Computed values

According to DFT-PBEsol, In₄Al₂P₃Sb₃ (P3m1) (-1.6% [112̄0] uniaxial strain) has an average volume per atom of 27.9 Å³ per atom.
At the optPBE-vdW level, MgHf2In3 (P2/m) shows an average volume per atom of 21.9 Å³ per atom.
According to DFT-r2SCAN, AlBN₂ (Pmc2₁) (biaxial ε∥ = +0.5%, (001) plane) has an average volume per atom of 8.1 Å³ per atom.
According to PET-OMat-S (machine-learned potential), Au2Ag5 (C2/m) has an average volume per atom of 17.8 Å³ per atom.
At the DFT-HSE06 level, Ag₂In₂SeS₃ (C2) shows an average volume per atom of 25.6 Å³ per atom.
At the DFT-HSE06 level, SrCd2PtPb (I4mm) shows an average volume per atom of 26.1 Å³ per atom.
At the DFT-PBEsol level, MgBe2ZnSe2S2 (P2) shows an average volume per atom of 18.8 Å³ per atom.
At the HSE03+SOC level, Sr3Ca3CoCu2Al3 (Cm) (at 0.5 GPa) shows an average volume per atom of 30.6 Å³ per atom.
At the DFT-HSE06 level, FrBiCl₆ (R3̄) shows an average volume per atom of 35.2 Å³ per atom.
At the DFT (LDA) level, Ni₄MgIn₅Sn₂ (P4̄2m) shows an average volume per atom of 18.6 Å³ per atom.
At the DFT-PBEsol level, Ga₄AlP₂Bi₃ (Cm) shows an average volume per atom of 26.5 Å³ per atom.
According to rigid-ion Morse (force field), ZnSiO3 (Pm-3m) has an average volume per atom of 9.1 Å³ per atom. Measurements on ZnSiO3 (C2/c) find a volume of 11.05 Å³/atom (diffraction).